{"formula": "La₂YLuO₆", "sg": "No. 156", "case": "-3% (0001) biaxial strain, out-of-plane dimension fixed", "xc": "PBE", "computed smallest valence-to-conduction band gap at the same k-point [eV]": 3.562}
{"formula": "rutile HfO2", "sg": "P42/mnm", "xc": "PBE+U", "mean atomic volume [A^3/atom]": 12.7, "experiment": "HfO2 (P21/c): volume 11.53 Å³/atom (diffraction)"}
{"formula": "GeSiO₄", "sg": "No. 65", "xc": "PBE", "remark": "doubtful: it includes the strain energy of another functional's geometry", "formation enthalpy [eV/atom]": -2.06}
{"formula": "ZrPtS₂Se₂", "case": "2D form, strained +1.6% along both in-plane axes", "xc": "r2SCAN", "remark": "doubtful", "ionisation energy [eV]": 6.27}